DFT results

- rutile-type nickel fluoride: r²SCAN+D4 formation energy -2.3 eV/atom; vs lab value: formation enthalpy -157.5 kcal/mol, or -2.277 eV/atom (298 K)
- rock-salt silver chloride: r²SCAN-L volume 22 Å³/atom; vs lab value: volume 21.33 Å³/atom (diffraction)
- kalininite (zinc thiochromite): RPBE highest phonon at Γ with LO-TO splitting 360 cm⁻¹
- AlNi₂Zr (Fm3̄m, no. 225): r²SCANh net magnetic moment 0.2 μB/atom